| Compound | Symmetry | Case | Functional | Remark | Result | experiment |
|---|---|---|---|---|---|---|
| CuAu-I ordered In₀.₅Ga₀.₅As | P-4m2, No. 115 | +1.5% [110] uniaxial strain | PBE+D3(BJ) | without LO-TO splitting | highest-frequency Γ mode without LO–TO splitting 240 cm^-1 | - |
| CsPbBr₃ (cesium lead bromide) | Amm2, No. 38 | +2.4% [010] uniaxial strain | HSE06@PBE | - | calculated Eg^dir 2.405 eV | - |
| B-phase vanadium dioxide | - | - | GGA-PBEsol | - | average DOS within approximately ±0.4 eV of the Fermi level 0.430 states/eV per atom; spin polarization P close to the Fermi level 81.88 % | - |
| WO3 | P-421m | +0.5% uniaxial strain along [110] | r²SCAN | - | mean atomic volume 14.0 Å3/atom | unstrained WO3 (P21/c): volume = 13.22 Å³/atom (diffraction) |
| AlCOSc | P6₃mc, No. 186 | - | GGA-PBEsol | - | heat of formation -1.78 eV atom⁻¹ | - |
| Ge₆Ta₃V₇ | P-62m, No. 189 | - | GGA-PBEsol | - | lattice constant a 7.343 Å; lattice parameter c 4.927 Å; mass per unit volume 9.638 g/cc; mean distance to the closest neighbouring atom 2.505 Å; minimum distance from Ta to its nearest neighbors 2.603 Å; maximum distance from Ta to its first-shell neighbors 3.196 Å | - |
| ordered Ge₁.₅Sn₁.₅N₄ | P-6, No. 174 | - | SevenNet-0 (machine-learned potential) | - | lowest ω_opt(Γ) (< 0 if imaginary) -61.90 cm^-1 | - |
| FeNiB2 | Amm2 | +2% uniaxial strain along [010], other dimensions held | MACE-MPA-0 (machine-learned potential) | - | E(ε) − E(0) 2.949 meV per atom; uniaxial stress (+ tensile, − compressive) 5.795 GPa | - |